Simulation summary

Calculations on HgSb2Se2Cl2 (C2/m) with PET-OMat-S (machine-learned potential) (remark: doubtful: it relaxed to a cell whose proportions differ from the given one's by over 8%) yield an average volume per atom of 32 Å³/atom. Calculations on paraelectric barium monoaluminate (uniaxial [1-100] strain of +1.5%) with rigid-ion Morse (force field) yield an average volume per atom of 15 Å³/atom. In experiments on unstrained BaAl2O4 (P6322), the volume is 14.82 Å³/atom (diffraction).